Simulation summary

Task: estimate the RPBE result for interstitial Si in tetragonal Ta₂Si (space group I4/mcm, tetragonal) (remark: not checked against measurements).
Answer: effective defect formation energy in the stoichiometric compound at 300 °C 4.97 eV

Task: estimate the transition-state theory on r2SCAN+rVV10 result for one Xe atom in hydrogenated amorphous silicon nitride (SiN:H) with 20% H (modelled as Si44N62H26) (at one cell's bottleneck, in a ring of 7 Si and 7 N atoms, centred 1.71 Å from the nearest atom of the undisturbed glass, closest contact Xe to H 2.51 Å) (remark: not checked against measurements; the glass is a bond-switching model; bonds of the glass change; uncertain by an order of magnitude or more; a real film may be far more permeable).
Answer: log₁₀[P/(mol m⁻¹ s⁻¹ Pa⁻¹)] (that cell, dilute gas, 25 °C) -115.3, log₁₀[P/(mol m⁻¹ s⁻¹ Pa⁻¹)] (that cell, dilute gas, 200 °C) -78.2 and log₁₀[P/(mol m⁻¹ s⁻¹ Pa⁻¹)] (that cell, dilute gas, 400 °C) -59.3

Task: estimate the HSE06 result for a Mg-for-Zr substitution in orthorhombic ordered Hf₀.₅Zr₀.₅O₂ (space group Cmmm, orthorhombic) (remark: this charge state isn't settled).
Answer: d_min(Mg–O), q = +2 1.86 Å, distance of the Mg atom from the lattice site, charge +2 0.51 Å, d_min(Mg–O), q = +1 1.92 Å, distance of the Mg atom from the lattice site, charge +1 0.40 Å, d_min(Mg–O), q = -2 2.12 Å and distance of the Mg atom from the lattice site, charge -2 0.01 Å

Task: estimate the HSE06 + Boltzmann transport with a constant mean free path result for tetragonal Ca₅Si₃ (space group I4/mcm, tetragonal) (r2SCAN structure) (remark: not checked against measurements; the structure isn't fully relaxed; its Fermi surface is small, so slight doping could change this greatly).
Answer: transverse orbital magnetoresistance Δρ/ρ at Bλ = 100 T nm (averaged over three axes) 2.5 %, transverse orbital magnetoresistance Δρ/ρ at Bλ = 1000 T nm (averaged over three axes) 140 %, orbital Δρ/ρ (B ∥ I, three-axis average, Bℓ = 100 T nm) 0.40 % and orbital Δρ/ρ (B ∥ I, three-axis average, Bℓ = 1000 T nm) 4.5 %

Q: What does r2SCAN give for InGaZnO₄ (space group R3m) doped with 3.1×10²¹ cm⁻³ Sn on 25% of the Zn sites (crystal with Ga and Zn in separate layers, periodic array of neutral dopants, at the undoped r2SCAN lattice, site symmetry 3m) (remark: not checked against measurements)?
A: The interatomic distance from Sn averaged over its first nearest neighbors (1NN) is 2.177 Å, the minimum nearest-neighbor bond length d_min of Sn is 2.168 Å, the maximum nearest-neighbor (NN) distance d_max of Sn is 2.205 Å, the Sn off-center displacement is 0.03 Å and the average first-nearest-neighbor (1NN) distance at the host site prior to substitution is 1.987 Å.

Task: estimate the r2SCAN result for an O atom (bonded to 2 Ga and 1 Zn; 3.23 Å from the defect) at an O vacancy (charge +2; the missing O was bonded to 1 In, 1 Ga and 2 Zn; nearest metals Zn at 2.2 Å, In at 2.5 Å, Ga at 2.7 Å, Zn at 3.0 Å and In at 3.5 Å) in amorphous InGaZnO₄ quenched at 3 K/ps (remark: such values missed their lab check; a learned potential made the glass; includes a lasting rearrangement of the glass).
Answer: nuclear quadrupole coupling constant C_Q of ¹⁷O -4.69 MHz and asymmetry parameter η of the electric field gradient tensor 0.76

Task: estimate the rev-vdW-DF2 result for Ru(C2H5)Cp(CO)2 adsorbed on Ru(10-15) precovered with 5.9 O per nm² (1.69 nm² cell) (remark: this method missed its lab check on clean surfaces; the layer rearranges into a higher form than its reference, and a lower one may exist; the search may have missed a lower arrangement of the layer).
Answer: chemisorption or physisorption energy (negative if bound) -2.63 eV and shift in adsorption energy vs. the clean surface (positive if weaker) 0.86 eV

Q: What does r2SCAN give for cubic RuAl (space group Pm-3m, cubic)?
A: The formation energy per atom is -0.7 eV per atom.
Measurements on RuAl (Pm-3m) find a formation enthalpy of -109 kJ/mol (calorimetry).